DFT results

Formula & Symmetry & System & Method & Remark & Highest Γ-point phonon frequency [1/cm] & measured \\
\hline
AgCu & Pm3̄m, no. 221 & - & PET-OMat-S (machine-learned potential) & without LO-TO splitting & 183 & - \\
θ-Al2O3 & C2/m & -1.5% uniaxial strain along [010] & r2SCAN & without LO-TO splitting & 849 & unstrained Al2O3 (corundum, R-3c): highest zone-centre phonon = 751 cm⁻¹ (ceramic, Raman backscattering) \\
YSc₂AlN₄ & R3̄m, no. 166 & at 9 GPa & r2SCAN & without LO-TO splitting & 715 & - \\
Cu₂CdSiSTe₂Se & Cm, no. 8 & - & PBEsol & without LO-TO splitting & 428 & - \\
Mo₃Ag & P2/m, no. 10 & - & PET-OMat-S (machine-learned potential) & without LO-TO splitting & 229 & - \\
ordered CdS₀.₇₅Se₀.₂₅ & Cm, no. 8 & - & r2SCAN & without LO-TO splitting & 288 & - \\
W₂ZnO₄ & Fd3̄m, no. 227 & -1.5% biaxial strain in the (111) plane & r2SCAN & without LO-TO splitting & 758 & - \\
Ba₂TiSnSe₆ & Fm3̄m, no. 225 & - & PBEsol & without LO-TO splitting & 232 & - \\
TaC & P-62m & on the lattice of TaN & r2SCAN & without LO-TO splitting & 892 & - \\
Hg₂Zn₂Se₃Te & R3m, no. 160 & - & r2SCAN & without LO-TO splitting & 220 & - \\
MgZrCo & Cmcm, no. 63 & at 6 GPa & PBEsol & without LO-TO splitting & 314 & - \\
K2CaCl4 & C2/m & - & MACE-MPA-0 (machine-learned potential) & without LO-TO splitting & 222 & - \\
In₄Al₂NSbAs₄ & Pm, no. 6 & +1% uniaxial strain along [100] & r2SCAN & without LO-TO splitting & 491 & - \\
MgZn₂S₂Se & I4̄m2, no. 119 & +0.75% shear strain between [110] and [001] & PBEsol & without LO-TO splitting & 363 & - \\
Ga₃B₂P₃Sb₂ & R3m, no. 160 & - & PET-OMAD-S (machine-learned potential) & without LO-TO splitting & 689 & - \\
A15 V3Ga & Pm-3n & -3% biaxial strain in the (001) plane & HSE06 & without LO-TO splitting & 282 & - \\
TaW₄ & R3̄m, no. 166 & +2% biaxial strain in the (11-20) plane & PBEsol & without LO-TO splitting & 201 & - \\
Ta₃W₂Ru & Cmm2, no. 35 & - & MACE-MPA-0 (machine-learned potential) & without LO-TO splitting & 177 & - \\
SnTe & Pnma, no. 62 & - & rVV10 & without LO-TO splitting & 132 & - \\
ordered Mg₀.₇₅Hg₀.₂₅O & C2/m, no. 12 & - & r2SCAN & without LO-TO splitting & 561 & - \\
Fe3GaAl2 & P4/mmm & -2.4% biaxial strain in the (001) plane & PBEsol & without LO-TO splitting & 359 & - \\
Ti₅In₃ & Cmmm, no. 65 & - & PBEsol & without LO-TO splitting & 265 & - \\
Y₂Si₂Se₇ & C2/m, no. 12 & - & SevenNet-l3i5 (machine-learned potential) & without LO-TO splitting & 449 & - \\
ScZnRhO₄ & Imma, no. 74 & +1.5% biaxial strain in the (100) plane & PBEsol & without LO-TO splitting & 627 & - \\
cinnabar (HgS) & P3221 & +2.25% shear strain between [0001] and [1-100] & r2SCAN+D3(BJ) & without LO-TO splitting & 346 & unstrained HgS (P3121): highest zone-centre phonon = 342 cm⁻¹ (Raman and infrared spectroscopy) \\
V₂Sn & I4/mmm, no. 139 & at 6 GPa & MACE-MPA-0 (machine-learned potential) & without LO-TO splitting & 258 & - \\
ordered Hg₀.₅Cd₀.₅S & Cm, no. 8 & - & Stillinger-Weber (force field) & without LO-TO splitting & 370 & - \\
MgAl₂Se₄ & I4̄2m, no. 121 & +3% biaxial strain in the (001) plane & LDA & without LO-TO splitting & 394 & - \\
C₂HgN₂S₂ & C2/m, no. 12 & at 1.5 GPa & optPBE-vdW & without LO-TO splitting & 2102 & C2HgN2S2 (C2/m) at ambient pressure: highest zone-centre phonon = 2112 cm⁻¹ (Raman spectroscopy) \\
Ge6Se5Te & C2/m & - & PBEsol & without LO-TO splitting & 179 & - \\
L12 Pt₃In & Pm3̄m, no. 221 & +2.4% uniaxial strain along [001] & r2SCAN & without LO-TO splitting & 180 & - \\
V₂Te & P4/nmm, no. 129 & - & rVV10 & without LO-TO splitting & 298 & - \\